InSe, germanium atom occupying an indium lattice site in a sheet, 1 in 24 | HSE06+D3(BJ) (remark: doubtful) | total spin moment per cell 1 μB
ordered Ga0.8Al0.2P0.4As0.6(11-20) surface [R3m], 5.9 Å film | DFT (PBE) | ionization potential 5.12 eV
NbW3S7Se [P3m1], neutral S-on-W antisite (site 3 of 3), 36-atom cell | rev-vdW-DF2 (remark: doubtful: the average over energy may be far from the value at the Fermi level itself, and can even change the other way) | N(E) within ~0.4 eV of EF 0.276 states/eV per atom
cobalt blue (CoAl2O4), manganese atom occupying a cobalt lattice site, 1 in 4 | LDA+U | total spin moment per cell 2 μB | largest single-site spin moment (m_max) 4.504 μB
θ-Al2Cu [I4/mcm], (101) surface, 7.5 Å film | DFT (PBE) (remark: doubtful: it includes the strain energy of another functional's geometry) | γ_surf 1.09 J m-2
SnBiSbTe4 [R3m], free-standing 2D crystal, 2 layers | SCAN | theoretical Eg (direct) 0.459 eV
SnSSe [P3m1], free-standing 2D crystal, 2 layers | GLLB-SC | theoretical energy gap 1.53 eV [expt.: SnSSe (alloy, P-3m1): band gap = 1.59 eV (nanostructure, diffuse reflectance)]
InGa2AlP4 [Cm] | MACE-MPA-0 (machine-learned potential) | volume 22.3 Å^3/atom
BAs [P6_3/mmc], free-standing 2D crystal, 2 layers | rev-vdW-DF2 | ionization potential 5.14 eV
NaNO2(100) surface [Imm2], 8.9 Å film | LAK | ionization potential 5.77 eV
SrAg2Si2(100) surface [I4/mmm], 6.6 Å film | DFT (PBE) | theoretical energy gap 0.00 eV
Pd2BiSb [P-6m2] | DFT (PBE) | N(E) within ~0.2 eV of EF 0.489 states/eV per atom | average band velocity magnitude at EF 7.843 10⁵ m/s